anatase HfO2 [I41/amd] by r2SCAN → shear modulus 49 GPa, Young's modulus of elasticity 136 GPa [experiment: HfO2 (P21/c): shear modulus 109.2 GPa (powder, sonic resonance at room temperature); HfO2 (monoclinic, P21/c): Young's modulus 246 GPa (ceramic, 298 K)]
Sc2Ni2Pb [Cmmm] by r2SCAN → shear modulus 30 GPa, Young's modulus of elasticity 81 GPa
ordered V2In0.5Al0.5C [P-6m2] by r2SCAN → shear modulus 125.1 GPa, Young's modulus of elasticity 303 GPa
zirconium(III) nitride (ZrN) [P63/mmc], no spin by r2SCAN → shear modulus 138 GPa, Young's modulus of elasticity 351 GPa [experiment: ZrN (NaCl type, Fm-3m): shear modulus 159 GPa; ZrN (fcc, Fm-3m): Young's modulus 510 GPa]
LiGeBO4 [I-4] by r2SCAN → shear modulus 63 GPa, Young's modulus of elasticity 156 GPa
TlBaInThTe5 [Cmc21] by r2SCAN+rVV10 → shear modulus 14 GPa, Young's modulus of elasticity 36 GPa
TlLuBi2O4I2 [P4/mmm] by r2SCAN+rVV10 → shear modulus 35 GPa, Young's modulus of elasticity 87 GPa
YNiGaGe2 [Cmmm] by r2SCAN → shear modulus 56 GPa, Young's modulus of elasticity 142 GPa